| compound | space group | case | method | result | experiment |
|---|---|---|---|---|---|
| Ge1 Ni3 P2 | #9 | - | r²SCAN | E_form -0.4 eV atom⁻¹ | - |
| Ra2ScNbO6 | Fm-3m | - | r²SCAN | E_form -3.3 eV atom⁻¹ | - |
| Ba3 Cd1 N4 Ti1 | #129 | NM calculation | r²SCAN | ρ_calc 5.77 g/cc; cohesive energy (E_coh) 4.36 eV atom⁻¹ | - |
| Ge1 Mn1 Rh1 Ru1 | #129 | - | r²SCAN | maximum local moment m_max 3.62 μB; magnetic polarization J 0.88 T; absolute value of the spin polarization at EF 90 %; FM stabilisation energy against the most favourable competing order 9 meV per magnetic atom | - |
| Pd6 Tl1 Y1 | #225 | - | r²SCAN | atomic volume 17 Å^3/atom | - |
| Cu1 K1 Se1 | #194 | - | r²SCAN | ρ_calc 4.18 g/cc; ΔE vs. competing phases 13 meV atom⁻¹; cohesive energy (E_coh) 3.23 eV atom⁻¹ | - |
| Bi1 F7 Xe1 | #1 | - | r2SCAN+D4 | ρ_calc 4.78 g/cc; ΔE vs. competing phases 49 meV atom⁻¹ | - |
| NbFeB | I41/amd | - | r²SCAN | atomic volume 12 Å^3/atom | NbFeB (P-62m): volume = 11.22 Å³/atom (diffraction) |
| Cr4O11 | C2/m | - | r2SCAN+U | E_form -1.6 eV atom⁻¹ | - |
| Ba1 In2 Ir1 | #63 | NM calculation | r²SCAN | E_form -0.5 eV atom⁻¹ | - |
| LiCuAl2Se4 | I-4 | - | HSE | calculated direct band gap 3.00 eV; ρ_calc 4.07 g/cc; ΔE vs. competing phases 3 meV atom⁻¹ | - |
| Ba1 Sb1 Sn1 Zn2 | #129 | - | r²SCAN | ρ_calc 6.47 g/cc; cohesive energy (E_coh) 2.68 eV atom⁻¹; electronic density of states at the Fermi level N(EF) 0.242 per eV per atom | - |
| Ga1 Gd1 O6 W1 | #4 | - | PET-OMat, harmonic (on a structure that the potential relaxed and DFT didn't) | minimum optical mode frequency at Γ from a machine-learning force field (MLFF, imaginary modes negative) 86 cm-1; ω_max(Γ) (MLIP, no LO-TO splitting) 896 cm-1; lowest phonon frequency at cell-doubling wavevectors from a machine-learning potential (negative if imaginary) 40 cm-1; frequency of the most unstable phonon mode with a machine-learned interatomic potential (negative, or 0 if all modes are stable) 0 cm-1; MLIP maximum phonon frequency 946 cm-1; average phonon frequency from a machine-learning interatomic potential 348 cm-1 | - |
| As1 N1 O1 Th2 | #65 | - | r²SCAN | calculated bandgap energy 0.9 eV | - |
| LiOsO2F2 | Pnc2 | - | r²SCAN | ρ_calc 6.97 g/cc; ΔE vs. competing phases 72 meV atom⁻¹; cohesive energy (E_coh) 4.79 eV atom⁻¹ | - |
| CaMgSi (calcium magnesium silicide) | #62 | - | GGA-PBE | ρ_calc 2.23 g/cc; ΔE vs. competing phases -82 meV atom⁻¹; cohesive energy (E_coh) 3.10 eV atom⁻¹; electronic density of states at the Fermi level N(EF) 0.04 per eV per atom | - |
| Sc2 Te4 Ti3 | #12 | - | GGA-PBEsol | E_form -0.9 eV atom⁻¹ | - |
| Sr1 Te2 Tl2 | #166 | - | r2SCAN+rVV10 | E_form -1.0 eV atom⁻¹ | - |
| Mg9 Tb1 | #166 | - | GGA-PBE | atomic volume 24 Å^3/atom | - |
| Co1 Na1 O4 Sb1 | #74 | - | r2SCAN+U | atomic volume 12 Å^3/atom | - |
| Cl6 Co1 Li1 Tl2 | #225 | - | r2SCAN+rVV10 | atomic volume 22 Å^3/atom | - |
| H1 Si1 Te1 | #148 | - | r²SCAN | E_form 0.0 eV atom⁻¹ | - |
| Al1 Lu1 Ni1 | #62 | - | r²SCAN | total magnetic moment per atom 0.0 μ_B/atom | - |
| Fe1 Mn1 N2 | #216 | - | r²SCAN | total magnetic moment per atom 0.0 μ_B/atom | - |
| Cs2Ag2ZrTe4 | C222 | - | r2SCAN+rVV10 | total magnetic moment per atom 0.0 μ_B/atom | - |
| SrSO3 | R3m | - | r²SCAN | total magnetic moment per atom 0.0 μ_B/atom | - |
| B2 Br8 S4 | #12 | - | r2SCAN+D4 | total magnetic moment per atom 0.0 μ_B/atom | - |
| Cr2 F12 K4 Sc1 | #43 | - | r2SCAN+U | atomic volume 15 Å^3/atom | - |
| Ag2 Ba1 S2 | #164 | - | r²SCAN | ρ_calc 5.75 g/cc; ΔE vs. competing phases 19 meV atom⁻¹; cohesive energy (E_coh) 3.79 eV atom⁻¹ | - |
| CdZrF6 (cadmium hexafluorozirconate) | #148 | - | r2SCAN+U | ρ_calc 3.80 g/cc; ΔE vs. competing phases 28 meV atom⁻¹ | - |
| LaSCl (lanthanum sulfide chloride) | #62 | - | r²SCAN | ρ_calc 4.56 g/cc; ΔE vs. competing phases 31 meV atom⁻¹; cohesive energy (E_coh) 5.35 eV atom⁻¹ | LaSCl (orthorhombic, α-CeSI type, Pbca): density = 4.16 g/cm³ (X-ray density, X-ray powder diffraction) |
| Cu5 Na2 S5 | #156 | ion: Na, by: vacancy, directions: 1 | a learned potential (on structures that it relaxed and DFT didn't) | activation energy for Na vacancy hopping (machine-learned force field) 0.55 eV | - |